First-principles data

We ran HSE06 hybrid DFT on a neutral As interstitial in In6N5As (space group P31m) (36-atom cell) and found that its theoretical widest gap near the Fermi level is 0.376 eV and its theoretical gap between filled and empty levels is 0.000 eV.
When a neutral lead vacancy (site 3 of 4) in rhombohedral Pb7Se6Te (space group R-3m, #166) (supercell size: 42 atoms) is calculated with mTASK, the theoretical widest gap near the Fermi level is 1.710 eV and the theoretical gap between filled and empty levels is 0.000 eV.
When selenium incorporated on the sulfur sublattice in trigonal CaCu2S2 (space group P-3m1, #164) (sublattice concentration 1/18) is calculated with HSE06 hybrid DFT, the theoretical widest gap near the Fermi level is 2.398 eV and the theoretical gap between filled and empty levels is 2.398 eV.
When selenium incorporated on the arsenic sublattice (site 3 of 3) in monoclinic GaAl5As4Sb2 (space group P2, #3) (dopant: Se, 25%) is calculated with optB88-vdW, the theoretical widest gap near the Fermi level is 0.698 eV and the theoretical gap between filled and empty levels is 0.000 eV.
In the lab, undoped LiO (P63/mmc) shows an optical gap of 3.0 eV (powder, 295 K, UV/Vis diffuse reflectance). When Cu substituting for Li (site 2 of 2) in hexagonal LiO (space group P63/mmc) (1 in 16) is calculated with HSE06 hybrid DFT (remark: doubtful: a hybrid seldom loses a moment, so this one has probably kept a false state from its start), the theoretical widest gap near the Fermi level is 2.199 eV, the theoretical gap between filled and empty levels is 0.000 eV, the net spin moment of the cell is 0.002 μB and the largest spin moment on one atom is 0.118 μB.
We ran r²SCAN+D3(BJ) on triclinic ordered InP0.75Sb0.25 (space group P1, #1) and found that its theoretical widest gap near the Fermi level is 0.238 eV and its theoretical gap between filled and empty levels is 0.238 eV.
Experimentally, undoped Si (4-layer polytype, P63/mmc) has a band gap of 1.2 eV (optical transmission). We ran r2SCAN meta-GGA on rhodium on a lattice site in hexagonal diamond silicon (space group P63/mmc, #194) (sublattice concentration 1/36) and found that its theoretical widest gap near the Fermi level is 0.240 eV and its theoretical gap between filled and empty levels is 0.000 eV.
We ran HSE06 hybrid DFT on Ag substituting for Pd in Ti2Pd2AlSb (space group I-42d) (1 in 8) and found that its theoretical widest gap near the Fermi level is 0.721 eV and its theoretical gap between filled and empty levels is 0.000 eV.
We ran HSE06 hybrid DFT on germanium incorporated on the antimony sublattice in triclinic Cs2Ba3Cu2Sb2S10 (space group P-1, #2) (sublattice concentration 1/4) and found that its theoretical widest gap near the Fermi level is 1.724 eV, its theoretical gap between filled and empty levels is 0.473 eV, its net spin moment of the cell is 1 μB and its largest spin moment on one atom is 0.171 μB.
When undoped Cu2CdGeSe4 (tetragonal stannite, I-42m) is measured, the band gap is 1.2 eV (single crystal, 300 K, optical absorption). We ran r2SCAN meta-GGA on lithium incorporated on the cadmium sublattice in stannite copper cadmium germanium selenide (sublattice concentration 1/4) and found that its theoretical widest gap near the Fermi level is 0.393 eV and its theoretical gap between filled and empty levels is 0.000 eV.
We ran HSE06 hybrid DFT on N substituting for O (site 2 of 7) in BaCoP2O7 (space group P-1) (7.14% N) and found that its theoretical widest gap near the Fermi level is 2.657 eV, its net spin moment of the cell is 7 μB and its largest spin moment on one atom is 2.894 μB.
When a neutral antimony self-interstitial in trigonal InSbCl6 (space group P312, #149) (supercell size: 24 atoms) is calculated with mBEEF, the theoretical widest gap near the Fermi level is 1.573 eV and the theoretical gap between filled and empty levels is 0.000 eV.
When a neutral selenium self-interstitial in tetragonal Zn5S2SeTe2 (space group I-4m2, #119) (supercell size: 30 atoms) is calculated with vdW-DF2, the theoretical widest gap near the Fermi level is 1.031 eV and the theoretical gap between filled and empty levels is 1.031 eV.
When a neutral Cu interstitial in BeZnS2 (space group Pna21) (32-atom cell) is calculated with r2SCAN meta-GGA, the theoretical widest gap near the Fermi level is 2.869 eV and the theoretical gap between filled and empty levels is 0.000 eV.
We ran DSH on a neutral gallium vacancy (site 1 of 2) in monoclinic Mg3Ga2GeO8 (space group Cm, #8) (supercell size: 28 atoms) (remark: doubtful) and found that its theoretical widest gap near the Fermi level is 2.471 eV.
We ran GGA-PBEsol on Co substituting for Cu in BaCuPS4 (space group I-4) (1 in 4) (remark: doubtful) and found that its theoretical widest gap near the Fermi level is 0.506 eV.
When phosphorus incorporated on the sulfur sublattice (2-fold site) in monoclinic PtGeS2Se (space group C2/m, #12) (dopant: P, 8.33%) is calculated with GW (G₀W₀@r²SCAN) (remark: doubtful), the theoretical widest gap near the Fermi level is 0.791 eV.
When monoclinic Rb3KZn2Ge2 (space group Pm, #6) is calculated with DD-r²SCANH, the theoretical widest gap near the Fermi level is 1.214 eV and the theoretical gap between filled and empty levels is 1.214 eV.
We ran HSE06 hybrid DFT on tin incorporated on the phosphorus sublattice (next to 3 Ga and 1 In) in trigonal In4Ga4P3As5 (space group P3m1, #156) (sublattice concentration 1/9) and found that its theoretical widest gap near the Fermi level is 0.464 eV and its theoretical gap between filled and empty levels is 0.000 eV.
We ran r²SCAN50 on chromium on a lattice site in trigonal germanium (Ge) (space group P-3m1, #164) (sublattice concentration 1/36) (remark: doubtful) and found that its theoretical widest gap near the Fermi level is 2.107 eV, its theoretical gap between filled and empty levels is 2.107 eV and its net spin moment of the cell is 2 μB.
When mercury incorporated on the aluminum sublattice in rhombohedral CdAlAsSe (space group R3m, #160) (sublattice concentration 1/7) is calculated with HSE06 hybrid DFT, the theoretical widest gap near the Fermi level is 1.548 eV and the theoretical gap between filled and empty levels is 0.000 eV.
We ran HSE06 hybrid DFT on AgTl2I3 (space group R-3) and found that its theoretical widest gap near the Fermi level is 3.230 eV and its theoretical gap between filled and empty levels is 3.230 eV.
We ran HSE06 hybrid DFT on cadmium incorporated on the gallium sublattice (site 3 of 4) in monoclinic ordered GaP0.125As0.875 (space group P2, #3) (sublattice concentration 1/16) and found that its theoretical widest gap near the Fermi level is 1.325 eV and its theoretical gap between filled and empty levels is 0.000 eV.
When lanthanum incorporated on the yttrium sublattice in monoclinic YCuW2O8 (space group P2/c, #13) (sublattice concentration 1/4) is calculated with HSE06 hybrid DFT (remark: doubtful: the cell isn't fully relaxed), the theoretical widest gap near the Fermi level is 2.435 eV and the theoretical gap between filled and empty levels is 2.435 eV.